Computed values

r2SCAN meta-GGA gives ScIrCo2 [P4/mmm] (on the lattice of ScIrRh2) an electronic DOS in a window of about ±0.2 eV centered on the Fermi energy of 0.612 states/eV per atom, a ⟨v_F⟩ of 3.520 10⁵ m/s, a spin polarization near E_F of -55.89 % and a highest spin moment of any atom of 1.888 Bohr magnetons.
OFR2 gives Ba2MnMoO6 [Fm-3m] (pressure: 10 GPa) (remark: doubtful) an electronic DOS in a window of about ±0.2 eV centered on the Fermi energy of 0.251 states/eV per atom, a spin polarization near E_F of -88.47 % and a highest spin moment of any atom of 1.761 Bohr magnetons. Measurements on Ba2MnMoO6 (cubic rock-salt-ordered double perovskite, Fm-3m) at ambient pressure find an ordered moment of 4.04 μB (powder, for Mn, neutron diffraction).
TPSS predicts that Pt6InSb [P4/mmm] has an electronic DOS in a window of about ±0.2 eV centered on the Fermi energy of 0.369 states/eV per atom.
DFT-LDA predicts that RhAg3Cu4 [P2/m] (+2.4% equibiaxial strain in (001)) has an electronic DOS in a window of about ±0.2 eV centered on the Fermi energy of 0.514 states/eV per atom.
GGA-PBEsol predicts that MoTe2F [R-3m] has an electronic DOS in a window of about ±0.2 eV centered on the Fermi energy of 0.600 states/eV per atom and a ⟨v_F⟩ of 3.697 10⁵ m/s.
HSE06 hybrid DFT gives Zr2RuPt3Si4 [P-4m2] (pressure: 10 GPa) an electronic DOS in a window of about ±0.2 eV centered on the Fermi energy of 0.249 states/eV per atom.
PBEsol+D3 gives Cu5SnSi [P4/mmm] an electronic DOS in a window of about ±0.2 eV centered on the Fermi energy of 0.292 states/eV per atom.
DFT-LDA gives Nb4Ru5Ag [C2/m] an electronic DOS in a window of about ±0.2 eV centered on the Fermi energy of 0.618 states/eV per atom.